PbSb2O6-type strontium metaantimonate by an optimally tuned hybrid (PBE-based, with a spin-orbit correction) -> calculated difference between the minimum direct gap and the fundamental gap with the optimally tuned hybrid functional 0.21 eV
tetragonal Mn₃Co₄Al (space group #139), (110)-oriented surface by r²SCAN -> surface energy per unit area 2.24 J/m^2
hexagonal Au₂ZnGa₂ (space group #194), (202̄1)-oriented surface by r²SCAN -> surface energy per unit area 0.74 J/m^2
tetragonal Mn₆ZnGeN₂ (space group #123) by r²SCAN -> ΔEf -0.38 eV per atom
orthorhombic YMoN₃ (space group #33) by r²SCAN -> modulus of elasticity in shear 74.8 GPa, E 195 GPa
rhombohedral Sn₃Se₄ (space group #166) by optB86b-vdW -> ΔEf -0.40 eV per atom
monoclinic Bi₂FeGaO₆ (space group #7) by r²SCAN+U -> maximum local moment m_max 3.90 μB, magnetisation μ0M 0.00 T, magnetic energy difference ΔE = E_other − EFM (lowest-energy other order) -153 meV per magnetic atom
Te2O5 (space group P21) by r²SCAN+rVV10 -> magnetic moment per atom 0.00 μB/atom
tetragonal Ga₄SnSb₂Se (space group #82) by r²SCAN+rVV10 -> cell volume per atom 27.5 A^3/atom
Zn3(BO3)2 (space group C2/c) by r²SCAN -> bulk modulus B0 98 GPa
tetragonal Fe₅Co₄ (space group #139) by r²SCAN -> ΔEf -0.20 eV per atom
Heusler Co₂MnSi (space group #225), (110)-oriented surface by r²SCAN -> vacuum work function 4.71 eV
tetragonal SrSc₂F₈ (space group #121), (213)-oriented surface by r²SCAN -> surface energy per unit area 0.54 J/m^2
orthorhombic Ba₂ZnO₃ (space group #62) by derived from the RPA on the volume (on r²SCAN's orbitals) -> RPA mass density 6.28 g cm⁻³
orthorhombic MnFeSiO₄ (space group #62) by r²SCAN+U -> modulus of elasticity in shear 51 GPa, E 135 GPa
monoclinic Hf₂₀Si₁₂B (space group #10) by r²SCAN -> ΔEf -0.80 eV per atom
monoclinic PON₉ (space group #14), (100)-oriented surface by r²SCAN+rVV10 -> surface energy per unit area 0.10 J/m^2
CsAsF6 (space group R-3) by AFQMC on cohesion (against r²SCAN) -> AFQMC correction to E_coh -0.01 eV per atom
full-Heusler ScAu₂Al by r²SCAN -> magnetic moment per atom 0.00 μB/atom
triclinic AgSnF₆ (space group #2), (010)-oriented surface by r²SCAN -> ionization potential (IP) 9.37 eV
tetragonal ZnBeTe₂ (space group #122), (110)-oriented surface by r²SCAN+rVV10 -> surface energy per unit area 0.50 J/m^2
Mn5B6 (space group Cmmm) by revTPSS -> cell volume per atom 7.9 A^3/atom
monoclinic Cu₂Al₂Te₃Se (space group #5), (111̄)-oriented surface by r²SCAN+rVV10 -> surface energy per unit area 0.53 J/m^2
ZrAsTe (space group Immm) by vdW-DF-cx -> density 7.27 g cm⁻³, decomposition energy ΔEd (compound minus competing phases) -38 meV per atom, N(EF) 0.10 per eV per atom
L21 Pd₂HfAl by r²SCAN -> bulk modulus B0 169 GPa
tetragonal Ag₂InBSe₄ (space group #82) by AFQMC on cohesion (against r²SCAN+rVV10) -> AFQMC correction to E_coh -0.14 eV per atom
monoclinic Ba₂SrY₂Cu₂PtO₁₀ (space group #12) by r²SCAN+U+rVV10 -> magnetic moment per atom 0.00 μB/atom
zinc-blende InSb (space group F-43m) by r²SCAN+rVV10 -> cell volume per atom 34.6 A^3/atom [measured: volume = 33.98 Å³/atom (diffraction)]
monoclinic KCo₂Se₃ (space group #11) by r²SCAN -> density 4.95 g cm⁻³, decomposition energy ΔEd (compound minus competing phases) 49 meV per atom, cohesive energy Ec 3.56 eV per atom
cubic Ti₂VIn (space group #225), (331)-oriented surface by r²SCAN -> surface energy per unit area 1.83 J/m^2
tetragonal CaFeC (space group #129) by r²SCAN -> r²SCAN-calculated μ_0M_s 0.00 T
MnP-type nickel monosilicide (space group #62), (001)-oriented surface, spin-unpolarized by r²SCAN -> vacuum work function 4.51 eV [measured: NiSi (Pnma): work function = 4.84 eV]